According to DFT (PBE), the (110) surface plane of CsCl-type AlNi (t_film = 18.2 Å) (remark: doubtful: it includes the strain energy of another functional's geometry) has a specific surface energy of 1.56 J/m². At the HSE06@PBE level, a thin (110)-oriented layer of SiO2 (t ≈ 12 Å, outermost O atoms replaced with S) shows an ionization potential of 7.96 eV. According to MACE-MPA-0 (machine-learned potential), B27 FeB has a volume per atom of 7.8 Å^3/atom. As measured, it has a volume of 8.23 Å³/atom (300 K, diffraction). At the DFT (PBEsol) level, Al incorporated on the Sn sublattice in SnCuF6 (space group No. 2) (on 1 of 4 sublattice sites) shows a cell parameter a of 5.055 Å, a b-axis length of 5.071 Å, a c-axis length of 5.356 Å, a mean dopant–neighbour distance over the 6 closest atoms of 1.848 Å and a relative change in volume per atom of -6.907 %. According to DFT (PBE), O incorporated on the N sublattice (next to 3 Ge) in ordered Ge1.5Si1.5N4 (space group No. 174) (6.25% O substitution) has a cell parameter a of 7.953 Å, a c-axis length of 3.020 Å, a mean dopant–neighbour distance over the 3 closest atoms of 1.945 Å and a relative change in volume per atom of 1.870 %. According to DFT (PBE), the (11-20) surface of Zn3GeO4 (space group R3m) (8.5 Å film) has a specific surface energy of 0.32 J/m². According to DFT (PBE), the (010) surface plane of Al2GaP3 (space group No. 9) (t_film = 17.5 Å) has an electron affinity χ of 4.43 eV. At the DFT (PBE) level, ZnHfO3 (space group C2/m) (remark: doubtful) shows an orientationally averaged effective hole mass (harmonic average) of 2.610 m0. According to WC, a neutral C monovacancy in SiC (space group No. 44) (biaxially strained by +2.25% in the (110) plane, cell of 32 atoms) has a computed largest gap near E_F of 0.655 eV and a computed HOMO-LUMO gap of 0.249 eV. As measured, undoped SiC (α, P63mc) has a band gap of 3.0 eV (300 K, indirect). According to DFT (PBE), a neutral In monovacancy in In4BaSi3 (space group No. 123) (32-atom supercell, referenced to the pure elements) has an E_form of 0.28 eV. According to DFT (PBE), Mg incorporated on the Zn sublattice in ordered Cd0.5Zn0.5O (space group No. 160) (25% Mg substitution) has a cell parameter a of 3.424 Å, a c-axis length of 17.23 Å, a mean dopant–neighbour distance over the 4 closest atoms of 2.029 Å and a relative change in volume per atom of -0.206 %. At the rev-vdW-DF2 level, the (010) surface plane of CuRuBC (space group No. 38) (t_film = 7.0 Å) shows a DOS within ~0.2 eV of E_F of 0.731 states/eV per atom. At the DFT (PBEsol) level, the (0001) surface plane of Ru3W (space group No. 194) (t_film = 6.5 Å) shows a mean nearest-neighbour (NN) spacing of 2.597 Å, a film thickness t from the outermost nuclear positions of 4.189 Å and a minimum interatomic distance of 2.567 Å. At the PET-OMAD-S (machine-learned potential) level, Ru2IrAg (space group Pmmm) shows a lowest ω_opt(Γ) (< 0 if imaginary) of 117.6 cm-1. At the DFT (PBEsol) level, the (110) surface plane of Ga3Co2Ir (space group No. 123) (t_film = 6.2 Å) shows a net spin moment of 0.11 μB per atom. At the r2SCAN+rVV10 level, a neutral Ga-on-Sc antisite (site 2 of 4) in Sc2GaN3 (space group No. 156) (36-atom supercell, referenced to the pure elements) (remark: doubtful: it includes the strain energy of another functional's geometry) shows an E_form of 2.96 eV.